zinc scandium aluminum oxide ZnScAlO4 (space group Imma) | hybrid DFT (HSE06) | calculated band gap: 5.20 eV
KP4N7 (space group Pmn2_1) | hybrid DFT (HSE06) | calculated band gap: 5.65 eV
silver copper fluoride Ag3CuF8 (space group R-3m) | DFT (r2SCAN) | calculated band gap: 0.00 eV
VP2O7 (space group P-1) | hybrid DFT (HSE06) | calculated band gap: 2.91 eV
Na3Nd2SbSe6 (space group C2/m) | r2SCAN+rVV10 (remark: 4f levels left out) | calculated band gap: 2.20 eV
bismuth hafnium telluride BiHfTe (space group R-3m) | hybrid DFT (HSE06) | calculated band gap: 0.00 eV
Cs3CeAc3Te8 (space group R-3m) | r2SCAN+rVV10 | calculated band gap: 0.83 eV
RhPoCl (space group C2/m) | r2SCAN+rVV10 | calculated band gap: 0.78 eV
barium aluminum germanide BaAlGe (space group P6_3/mmc) | DFT (r2SCAN) | calculated band gap: 0.00 eV; vs experiment: BaAlGe (P-6m2): band gap = 0 eV (a metal, no gap)
RuAs3O9 (space group P-1) | hybrid DFT (HSE06) | calculated band gap: 2.48 eV
Fr2HBr (space group R-3m) | r2SCAN+rVV10 | calculated band gap: 2.98 eV
copper chromium titanium sulfide CuCrTiS4 (space group Ima2) | DFT (r2SCAN) | calculated band gap: 0.00 eV
intermetallic ZrIrCuIn (space group F-43m) | DFT (r2SCAN) | calculated band gap: 0.00 eV
cobalt platinum sulfide CoPtS4 (space group C2/m) | r2SCAN+rVV10 | calculated band gap: 0.00 eV
barium iridium oxide Ba2IrO6 (space group Fm-3m) | hybrid DFT (HSE06) | calculated band gap: 0.00 eV
YFe(AsO4)2 (space group I-4m2) | hybrid DFT (HSE06) | calculated band gap: 3.52 eV